First-principles data

| compound | space group | case | method | remark | ionisation energy [eV] | measured |
|---|---|---|---|---|---|---|
| SiO2 (silica) | - | (0001)-oriented film, thickness of about 9 Å, with substitution of the outermost O by S | PBEsol | - | 7.1 | - |
| (100) tetragonal zirconia surface | - | t_film = 9.0 Å | r2SCAN+rVV10 | - | 5.4 | - |
| (11-20) InScO3 surface | R3c | t_film = 8.1 Å | PBEsol | - | 6.6 | - |
| CaV2O6 | C2/m | (110) surface, 10.4 Å film | r2SCAN | - | 7.6 | - |
| MoSeTe | P6_3mc | two-dimensional crystal, 2-layer stack | PBE+D3(BJ) | doubtful | 4.2 | - |
| (110) ordered In0.5Al0.5N surface | I-42d | t_film = 8.3 Å | PBEsol | - | 5.3 | - |
| (010) ordered Mg0.5Zn0.5O surface | Pmc2_1 | t_film = 22.4 Å | optB88-vdW | - | 5.1 | - |
| orthorhombic GeS | Pnma | sheet, 1 layer | vdW-DF | - | 5.1 | GeS (orthorhombic (GeS-type, Pnma)): ionisation energy 5.7 eV (photoemission) |
| BN (boron nitride) | - | two-dimensional crystal | PBE | - | 5.8 | - |
| Al2SeS | R3m | sheet, 1 layer | PBEsol+D3 | doubtful | 6.0 | - |
| Mg3SSe2 | I-4m2 | (100) surface, 4.1 Å film | PBEsol | - | 6.2 | - |
| CuI | P3m1 | sheet, 1 layer | PBE+D3(BJ)+SOC | - | 4.4 | CuI (F-43m): ionisation energy 5.2 eV |